Calculated properties

## orthorhombic CuGaSTe (No. 24), biaxial ε∥ = -0.8%, (010) plane
PBE+D3(BJ) results
volume per atom: 22.6 Å³/atom

## orthorhombic SnSiO₄ (No. 20)
RPBE results
volume per atom: 17.1 Å³/atom

## tetragonal gold thallium selenide AuTlSe₂ (No. 119)
r²SCAN results
volume per atom: 25.9 Å³/atom

## PbSbS2Br (C2/m), +2% uniaxial strain along [100]
PBEsol results
volume per atom: 27.8 Å³/atom

## tetragonal niobium monophosphide (NbP) (No. 109), biaxial ε∥ = +0.5%, (001) plane
PBEsol results
volume per atom: 15.6 Å³/atom

## CsYHgSe3 (Cmcm), +1% biaxial strain in the (001) plane
r²SCAN results
volume per atom: 32.5 Å³/atom
lab value: unstrained CsYHgSe3 (Cmcm): volume = 30.65 Å³/atom (153 K, diffraction)

## Li2SrTa2S7 (I4/mmm)
PBE results
volume per atom: 20.9 Å³/atom

## ScVC2 (R-3m), +1.2% biaxial strain in the (10-10) plane
PET-OMat-S (machine-learned potential) results
volume per atom: 10.7 Å³/atom

## hexagonal Li-Mg compound LiMg₇ (No. 187), biaxial ε∥ = +1%, (0001) plane
PBEsol results
volume per atom: 22.4 Å³/atom

## hexagonal manganese(II) telluride (MnTe) (No. 194)
PBEsol results
volume per atom: 21.5 Å³/atom
lab value: volume = 25.08 Å³/atom (diffraction)

## wurtzite magnesium telluride
PBE results
volume per atom: 34.5 Å³/atom
lab value: volume = 33.00 Å³/atom (diffraction)

## tetragonal Zn-Cu compound ZnCu₂ (No. 139)
PET-OMat-S (machine-learned potential) results
volume per atom: 12.6 Å³/atom

## ReCoB (Pnma)
PBE results
volume per atom: 10.0 Å³/atom
lab value: volume = 9.94 Å³/atom (diffraction)

## cubic yttrium iron aluminum oxide Y₂FeAlO₆ (No. 225), 20 GPa
PBE results
volume per atom: 9.5 Å³/atom

## B2 AlCo
PET-OMat-S (machine-learned potential) results
volume per atom: 11.6 Å³/atom

## Ga3AlN3P (P3m1)
LDA results
volume per atom: 13.0 Å³/atom

## tetragonal Ge₅As₃ (No. 123), P4/mmm ordering, 58% unlike pairs
PET-OMAD-S (machine-learned potential) results
volume per atom: 19.1 Å³/atom

## orthorhombic magnesium tin oxide MgSnO₂ (No. 25), Pmm2 ordering, 67% unlike pairs
LDA results
volume per atom: 16.1 Å³/atom

## RuCoCu4Al6 (P2/m), at 6 GPa
PBEsol results
volume per atom: 13.0 Å³/atom

## orthorhombic tridymite (silicon dioxide) (No. 20), uniaxial [010] strain of +4.5%
r²SCAN+D3(BJ) results
volume per atom: 14.8 Å³/atom
lab value: unstrained SiO2 (C2221): volume = 15.08 Å³/atom (diffraction)

## orthorhombic cesium barium iodide CsBaI₃ (No. 62)
r²SCAN results
volume per atom: 50.8 Å³/atom

## monoclinic gallium aluminum phosphide Ga₄AlP₅ (No. 8), biaxial ε∥ = -1%, (001) plane
GFN1-xTB (tight binding) results
volume per atom: 22.0 Å³/atom

## CrB2C2 (Pnnm)
PBE results
volume per atom: 8.0 Å³/atom

## Si2GeSn (P3m1), -1.2% biaxial strain in the (10-10) plane
PBE results
volume per atom: 24.5 Å³/atom

## orthorhombic Lu-V-In compound LuVIn (No. 42), biaxial ε∥ = +1.5%, (010) plane
PBEsol results
volume per atom: 21.0 Å³/atom

## monoclinic PtNi₃SiGe₃ (No. 6), biaxial ε∥ = -0.8%, (001) plane
PBEsol results
volume per atom: 13.5 Å³/atom

## rock-salt AgCl (Fm-3m), -1.5% uniaxial strain along [001]
r²SCAN+D4 results
volume per atom: 20.9 Å³/atom
lab value: unstrained AgCl (Fm-3m): volume = 21.33 Å³/atom (diffraction)

## GeO2 (Cc)
PET-OMAD-S (machine-learned potential) results
volume per atom: 16.3 Å³/atom
lab value: GeO2 (P42/mnm): volume = 9.26 Å³/atom (diffraction)

## Sc2LuAlO6 (P-6m2)
PET-MAD-S 1.6 (machine-learned potential) results
volume per atom: 11.9 Å³/atom

## orthorhombic Ga₃N₂As (No. 44)
PBE results
volume per atom: 15.0 Å³/atom

## monoclinic SiGe₅N₈ (No. 6)
SevenNet-l3i5 (machine-learned potential) results
volume per atom: 12.3 Å³/atom

## AlB2-type yttrium diboride (No. 191), uniaxial [11̄00] strain of +0.75%
rSCAN results
volume per atom: 12.1 Å³/atom
lab value: unstrained YB2 (P6/mmm): volume = 11.98 Å³/atom (diffraction)